Simulation summary

compound	space group	system	method	remark	computed electronic band gap [eV]	expt.
ScInN2	P4/mmm, No. 123	-	PBE	-	0.4	-
Mg2AsBr	R3m, No. 160	at a pressure of 4 GPa	PBE+D3(BJ)	-	0.3	-
CdZnTe2	P-4m2, No. 115	+2.4% biaxial (110) strain at constant perpendicular cell length	PBE+D3(BJ)	-	0.7	-
h-boron nitride	-	-	PW91	-	3.5	band gap = 5.96 eV (hexagonal, indirect)
rock-salt LiCl	Fm-3m	-	HSE06	-	7.6	band gap = 9.4 eV (rock salt, mostly low-temperature values)
InGaS2	P6_3mc, No. 186	constrained to the InGaSe2 lattice	HSE06@PBE	-	1.2	-
Ag11CuSn4	Pmm2, No. 25	(001) in-plane biaxial strain of -1.2%	LDA	-	0.0	-
Bi5AsSe3Te3	P3m1, No. 156	-	HSE06	doubtful: the step to a band edge, which was taken from another method's bands, may not hold here	0.0	-
rutile titanium dioxide	-	uniaxial [001] strain of +0.75%	PBEsol	-	1.9	unstrained TiO2 (rutile, P42/mnm): band gap = 3.0 eV (direct)
aluminum orthoborate	R-3c, No. 167	constrained to the GaBO3 lattice	HSE06@PBE	-	6.9	-
KNaCl2	P-3m1	-	PBE0	-	7.0	-
GaAlBSb3	C222_1, No. 20	-	HSE06@PBE	-	1.0	-
Fe2PBi	P-6m2, No. 187	-	LAK	-	0.0	-
BaTiO3	Amm2	+1.5% biaxial strain in the (001) plane	HSE06	-	3.9	unstrained BaTiO3 (P4mm): band gap = 3.1 eV (bulk)
CuAlSiSe4	Aem2, No. 39	-	LDA	-	0.0	-
half-Heusler ScNiSb	-	-	GW (G0W0@PBE)	-	0.8	band gap = 0.38 eV (Arrhenius fit of resistivity)
V2AlC MAX phase	P63/mmc	+2% uniaxial strain along [0001]	PBEsol	-	0.0	unstrained V2AlC (MAX phase, P63/mmc): band gap = 0 eV (a metal, no gap)
Ba2HfO4	I4/mmm	-3% uniaxial strain along [001]	HSE06@PBE	-	5.0	-
antimony trisulfide	-	nanosheet	PBE	-	1.3	-
Ga4TeSeS2	P3m1, No. 156	(0001) in-plane biaxial strain of +1.6%	r²SCAN+D4	-	0.6	-
Heusler FeCo2In	-	at a pressure of 9 GPa	r2SCAN	-	0.0	-
gold(I) iodide	P4_2/ncm, No. 138	-	GW (G0W0@PBE)	-	2.1	-
MnFeIn4O8	F-43m, No. 216	(001) in-plane biaxial strain of -1%	PBEsol	not the ground state	0.0	-
AlBP2	P-3m1, No. 164	-	LDA	-	0.0	-
SrPbTi2O6	Fm-3m	-	r²SCAN+rVV10	-	2.3	Pb0.5Sr0.5TiO3 (alloy): optical gap = 3.55 eV (film)
Zn2SeTe	P3m1, No. 156	-	r²SCANh	-	1.5	ZnSe0.5Te0.5 (alloy, F-43m): band gap = 2.3 eV
K2ReCl3Br3	R3m, No. 160	applied [0001]–[1-100] shear of +1.5%	HSE06@PBE	-	2.6	-
MoVS2Se2	P-6m2, No. 187	-	optB88-vdW	-	0.0	-
InGaSe2	-	sheet	HSE03	-	2.4	-
NbWReS6	-	sheet, +1.2% biaxial strain in its plane	HSE06@PBE	-	1.6	-
AgFeF4	Cmmm, No. 65	-1.5% uniaxial deformation along [100], cell otherwise fixed	PBE+U	-	1.5	-
calcium selenide	Fm-3m, No. 225	constrained to the CaS lattice	HSE06@PBE	-	2.8	unstrained CaSe (NaCl type, Fm-3m): band gap = 3.85 eV (single crystal, 2 K, indirect, X conduction band to Gamma valence band)